Compound	Symmetry	lab value	Method	Remark	Mean atomic volume [Å³/atom]
Ba4Ag3Ge20	Pm-3n	volume 23.59 Å³/atom (diffraction)	PBEsol	-	23.4
Ag₈GeS₆	Pna2₁	volume 19.99 Å³/atom (diffraction)	RPBE	it relaxed far from the starting structure	22.3
EuO	Fm-3m	volume 17.01 Å³/atom (diffraction)	vdW-DF-cx	-	15.5
alpha-Ta5Si3	I4/mcm	volume 15.44 Å³/atom (diffraction)	HSE06	-	15.7
CsYHgSe₃	Cmcm	volume 30.65 Å³/atom (153 K, diffraction)	HSE06+D3	-	29.6
Ti₂InC	P6₃/mmc	-	PBE0	-	14.8
rock-salt NbC	Fm-3m	volume 11.16 Å³/atom (diffraction)	vdW-DF-cx	-	11.1
La₃LuSe₆	Pnnm	volume 26.68 Å³/atom (193 K, diffraction)	HSE06	-	27.3
Heusler Ru₂HfSn	Fm3̄m	-	r²SCAN+D3	-	16.2
Cs₂CdGe₃Se₈	P2₁2₁2₁	volume 31.10 Å³/atom (293 K, diffraction)	vdW-DF2	-	35.2
MgNb₂O₆	Pbcn	volume 11.31 Å³/atom (diffraction)	PBE0	-	11.3
Ba₃Cr₂O₈	R3̄m	volume 15.74 Å³/atom (diffraction)	revPBE	-	16.6